DFT results

ordered Sn0.2Si0.8C [No. 160], +0.8% uniaxial strain along [0001]
functional: DFT-PBE
electron band mass: 0.34 mₑ

Tl3ZnCl5 [No. 140]
functional: PET-OMat-S (machine-learned potential)
remark: without LO-TO splitting
highest Γ-point phonon frequency: 277 cm⁻¹

CrCl3, sheet, on the lattice of CrBr3
functional: PW91
calculated band gap: 1.5 eV

GaAlP2 [Pmc21], +2.4% uniaxial strain along [001]
functional: DFT-r2SCAN
electron band mass: 0.28 mₑ

MnFePt2 [No. 119], -1.5% uniaxial strain along [001]
functional: r²SCAN+rVV10
total magnetic moment per atom: 0.1 Bohr magnetons per atom

GaAlSb2 [P-4m2]
functional: r²SCAN0
remark: doubtful: the step to a band edge, which was taken from another method's bands, may not hold here
calculated band gap: 1.7 eV

Na3AlP2 [C2/c]
functional: DFT-r2SCAN
electron band mass: 0.49 mₑ

Cd2SSe [P1]
functional: DFT-r2SCAN
lattice parameter along the a axis: 4.255 Å
b: 7.367 Å
lattice parameter c: 8.128 Å
D_calc: 5.136 g cm⁻³
mean NN distance: 2.579 Å

W2TeO9 [No. 65]
functional: GW (G0W0@PBE)
calculated band gap: 1.3 eV

PbGe [No. 186]
functional: DFT (LDA)
remark: doubtful
avg. Fermi velocity vF: 4.964 10⁵ m/s

ScIn2GaN4 [No. 65]
functional: DFT-PBE
V/N: 12 Å³ per atom

Cu2O [No. 224], +4.5% biaxial strain in the (001) plane
functional: PET-OMAD-S+D3(BJ) (machine-learned potential)
V/N: 12 Å³ per atom
measured: unstrained Cu2O (Pn-3m): volume = 12.96 Å³/atom (diffraction)